First-principles data

We ran MACE-MPA-0 (machine-learned potential) on cubic RuRh₂In [Fm-3m] and found that its atomic volume is 16 A^3/atom.

We ran MACE-MPA-0 (machine-learned potential) on tetragonal La₂PdZnAs₂O₂ [P-4m2] ([100] axis strained by +1.6%, remaining dimensions unchanged) and found that its energy relative to the unstrained structure is 2.110 meV/atom and its applied uniaxial stress (σ > 0 for tension) is 2.279 GPa.

We ran PBEsol on rhombohedral MgLa₂FeS₆ [R-3] and found that its formation energy per atom is -1.4 eV atom⁻¹.

When tetragonal RuWO₅ [I4mm] is calculated with OFR2, the atomic volume is 17 A^3/atom.

When Sr2STe [P4/mmm] is calculated with HSE06, the calculated direct gap E_g,dir is 2.749 eV.

We ran LDA on monoclinic Na₂HgSnSe₂S₂ [C2] (remark: doubtful: it includes the strain energy of another functional's geometry) and found that its enthalpy of mixing ΔH_mix from the I-4 end members Na₂HgSnSe₄ and Na₂HgSnS₄ is 1.241 meV/atom.

We ran HSEsol on cubic ZrFeRhGa [F-43m] (+1.5% equibiaxial strain in (001), other strain components zero) (remark: doubtful) and found that its calculated direct gap E_g,dir is 0.707 eV.

When orthorhombic La₂CuAuZn₄Sn₂ [Amm2] is calculated with WC (remark: doubtful: it includes the strain energy of another functional's geometry), the formation energy per atom is -0.4 eV atom⁻¹.

We ran HSE06 on tetragonal In₂Al₂P₃As [P-4m2] and found that its calculated direct gap E_g,dir is 1.894 eV.

When orthorhombic AgZn₂Al [Pmmn] is calculated with PBEsol (remark: without LO-TO splitting), the ω_max(Γ) is 275 cm^-1.

When tetragonal ordered ZnTe₀.₅Se₀.₅ [P-4m2] is calculated with r2SCAN+D3(BJ)-ATM, the enthalpy of mixing ΔH_mix from the F-43m end members ZnTe and ZnSe is 24.93 meV/atom.

We ran HSE06 on tetragonal Sn₂ClF₅ [I4mm] and found that its electron band mass is 0.50 mₑ.

When Ga3AlPAs3 [P3m1] (-1% biaxial strain in the (0001) plane) is calculated with AM05, the atomic volume is 22 A^3/atom.

When rhombohedral Be₂CdZnSe₄ [R3m] is calculated with r2SCAN, the density is 4.994 g/cm3, the mean nearest-neighbour distance is 2.314 Å, the lattice parameter along the a axis is 3.890 Å, the c lattice constant is 38.96 Å and the average of the 4 shortest interatomic distances from the Be site is 2.311 Å.

When Al2B3N5 [Imm2] (-1% biaxial strain in the (001) plane) is calculated with HSE06+BSE, the refractive index at 589 nm including excitonic effects is 2.185.

When rhombohedral Na₃Ag₃SbAs [R3m] is calculated with SCAN, the atomic volume is 24 A^3/atom.

We ran r2SCAN on Ta₂GaC MAX phase ([1-100] axis strained by +2.4%, remaining dimensions unchanged) and found that its mean nearest-neighbour distance is 2.342 Å, its minimum first-shell distance around Ta is 2.183 Å and its first-shell Ta bond distance (max.) is 2.203 Å.

When fct FePt (+1% [100] uniaxial strain) is calculated with r2SCAN, the softest optical mode frequency at q = 0 (negative if unstable) is 160.9 cm^-1.

We ran r2SCAN on cubic NbRhCu₄ [F-43m] (3 GPa) and found that its atomic volume is 12 A^3/atom.

We ran HSE06 on tetragonal Y₄Ir₃Pd [P4/mmm] and found that its atomic volume is 20 A^3/atom.

We ran B1WC on orthorhombic ordered Sn₀.₅Ge₀.₅O₂ [Cmmm] and found that its calculated direct gap E_g,dir is 2.611 eV.

We ran r2SCAN on monoclinic Li₃BrICl [Cc] (under biaxial strain of -1.5% in the (100) plane) and found that its atomic volume is 25 A^3/atom.

We ran TPSS on anatase TiO2 [I41/amd] (+1.5% uniaxial strain along [110]) and found that its calculated direct gap E_g,dir is 2.453 eV. Measurements on unstrained TiO2 (anatase, I41/amd) find a smallest direct gap of 3.5 eV.

When rhombohedral Ag₃AuSe₂ [R-3c] is calculated with PBEsol, the formation energy per atom is 0.0 eV atom⁻¹. Experiment gives Ag3AuSe2 (I4132) a formation enthalpy of -77 kJ/mol (at 298 K, by galvanic cell measurements).